Computed values

[r2SCAN] AgCd2BS4 (space group #121): crystal density = 4.75 g/cm^3, energy above the convex hull of competing phases = 29 meV per atom, cohesive energy = 3.44 eV/atom
[r²SCAN+rVV10] Cd4ZnBe3S8 (space group #7): crystal density = 4.22 g/cm^3, energy above the convex hull of competing phases = 23 meV per atom, cohesive energy = 3.66 eV/atom
[the study of a defect (r²SCAN+rVV10, along one configuration coordinate)] SrIn2S4 (space group #97), Cd incorporated on the In sublattice: RT width of the acceptor PL band = 0.43 eV, defect Huang-Rhys factor S = 31.8
[r2SCAN] YbTi8O6 (space group C2/m) (remark: the magnetic order is undecided): maximum magnetic moment on an individual atom = 0.26 Bohr magnetons, net magnetization = 0.00 T, absolute DOS spin polarization at E_F = 0.00 %, ferromagnetic stabilization energy relative to the lowest competing magnetic order = -1 meV per magnetic atom
[r2SCAN] V3Re4N5 (space group #187): magnetic moment per atom = 0.00 Bohr magnetons per atom
[r2SCAN] Sc7HfV7O28(CO4) (space group #8), (22-1) surface plane: γ_surf = 0.92 J m⁻²
[an estimate of Ce³⁺'s light (r²SCAN+U ΔSCF and a learned potential's force constants, scaled to measurement)] YAl3S6 (space group #130): estimated E_em (Ce³⁺, 5d→4f) = 3.05 eV
[r2SCAN] Li2PdZn (space group F-43m): crystal density = 5.58 g/cm^3, energy above the convex hull of competing phases = -34 meV per atom, cohesive energy = 2.60 eV/atom, electronic density of states at the Fermi level N(E_F) = 0.30 per eV per atom